Simulation summary

| Crystal | Symmetry | Case | Theory | Remark | Result | expt. |
|---|---|---|---|---|---|---|
| cubic Laves phase CeAl₂ | - | - | optB88-vdW | - | formation enthalpy -0.47 eV per atom | formation enthalpy -175.73 kJ/mol (298 K) |
| ZnAs | Pbca | on the r2SCAN structure | G0W0@PBE | - | calculated energy band gap 0.72 eV | band gap 0.9 eV (diffuse reflectance) |
| orthorhombic perovskite NdScO₃ | - | - | BLYP | - | formation enthalpy -3.60 eV per atom | - |
| α-Sr3(PO4)2 | R-3m | - | rVV10 | - | mean atomic volume 13.1 Å3/atom | volume 12.69 Å³/atom (diffraction) |
| monoclinic Li₂ZrO₃ | - | - | PBE+D3 | - | formation enthalpy -2.83 eV per atom | formation enthalpy -1777 kJ/mol (298.15 K, isoperibol solution calorimetry) |
| tetragonal KN₃ | - | on the r2SCAN structure | G0W0@r2SCAN | - | calculated energy band gap 7.83 eV | - |
| rocksalt TmTe | Fm3̄m | 4f electrons in the valence | PBE+U | - | unit-cell parameter a 6.408 Å | a = 6.042 Å (diffraction) |
| A15 Mo₃Al | - | - | PBE+D3 | - | unit-cell parameter a 4.915 Å | a = 4.95 Å (A15) |
| rhombohedral As | - | - | r2SCAN+rVV10 | - | elastic constant C33 28.1 GPa; elastic constant C44 39.1 GPa; elastic constant C66 45.3 GPa | C33 58.7 GPa (trigonal, single crystal, 298 K), C44 22.6 GPa (α-As), C66 50 GPa (single crystal, ultrasonic pulse echo) |
| TiCl₄ | P2₁/c | - | BLYP | it relaxed far from the starting structure | unit-cell parameter a 17.601 Å; length of lattice vector b 11.606 Å; length of lattice vector c 17.639 Å; beta 102.08 degrees | - |
| Rb2CuCl4 | Cmce | - | r²SCAN | - | unit-cell parameter a 15.664 Å; length of lattice vector b 7.146 Å; length of lattice vector c 7.149 Å | a = 15.54 Å (295 K, neutron powder diffraction, on the paper's own axes) |
| Ti₂SnC MAX phase | P6₃/mmc | - | RPBE | - | unit-cell parameter a 3.197 Å; length of lattice vector c 13.920 Å | a = 3.163, c = 13.679 Å (211 MAX phase) |
| Pb₂Nb₂O₃(SeO₃)₄ | C2/c | - | optB86b-vdW | - | mean atomic volume 15.6 Å3/atom | volume 15.45 Å³/atom (293 K, diffraction) |
| Y3Sc2Al3O12 | Ia-3d | - | LDA | - | unit-cell parameter a 12.173 Å | a = 12.324 Å |
| YGa2 | P6/mmm | - | vdW-DF2 | - | formation enthalpy -0.48 eV per atom | formation enthalpy -204 kJ/mol (give or take 0.024, by direct synthesis calorimetry) |
| sinoite (Si₂ON₂) | - | - | r2SCAN0 | - | elastic constant C33 353 GPa; elastic constant C44 151 GPa; elastic constant C66 83.4 GPa | - |
| orthorhombic CrB | - | - | vdW-DF2 | - | m_spin(Cr) 0.00 μ_B | - |
| alpha-BeO | - | - | revPBE+D3 | - | calculated energy band gap 7.83 eV | band gap 10.5 eV (300 K, average over anisotropy) |
| FeOCl | Pmmn | - | revPBE+D3 | D3 may have made this false | calculated min. direct gap 0.48 eV | - |
| zinc-blende CuCl | F-43m | on the r2SCAN structure | HSE | - | calculated energy band gap 2.37 eV | band gap 3.4 eV |
| ThOTe | P4/nmm | - | HSEsol | - | mean atomic volume 21.0 Å3/atom | volume 21.27 Å³/atom (100 K, diffraction) |
| Cs2AgSbCl6 double perovskite | Fm-3m | - | PBE0 | - | calculated energy band gap 2.93 eV | - |
| diamond cubic Si | - | - | LAK | - | G_iso 75.1 GPa; polycrystalline elastic modulus E 179 GPa; polycrystalline Poisson's ratio ν 0.192; elastic constant C11 175 GPa; elastic constant C12 58.0 GPa; elastic constant C13 58.0 GPa | shear modulus 68.1 GPa (Voigt average of single-crystal constants), Young's modulus 163 GPa (single crystal, listed for {111} crack plane), Poisson's ratio 0.22 (diamond, single crystal), C11 165.77 GPa (diamond structure, 298 K), C12 65.2 GPa (single crystal, 300 K), C13 67.4 GPa (single crystal, sample axes, axes 1 and 2 not cube axes, laser ultrasonics group velocity) |
| GdMnO₃ | Pnma | - | revPBE+D3 | - | formation enthalpy -2.61 eV per atom | - |
| Sm₂Mn₃Sb₄S₁₂ | C2/m | - | GGA-PBE | - | formation enthalpy -0.77 eV per atom | - |
| NdPt2 | Fd-3m | - | LDA | - | unit-cell parameter a 7.642 Å | a = 7.694 Å (C15 Cu2Mg type) |
| KCN | Pmmn | - | GGA-PBEsol | - | calculated energy band gap 5.02 eV | - |
| trippkeite (CuAs₂O₄) | - | - | r2SCAN+D3 | - | formation enthalpy -1.13 eV per atom | - |
| B2 PdAl | - | - | RPBE | - | unit-cell parameter a 3.098 Å | a = 3.036 Å (β) |
| MgBr₂ | P3̄m1 | - | RPBE | - | unit-cell parameter a 3.952 Å; length of lattice vector c 7.840 Å | a = 3.82 Å (CdI2 type) |
| Cs₂CrO₄ | Pnma | - | HSE | - | formation enthalpy -1.86 eV per atom | formation enthalpy -341.57 kcal/mol (298 K) |
| wurtzite GaN | P63mc | - | GGA-PBE | - | calculated energy band gap 1.70 eV | band gap 3.34 eV |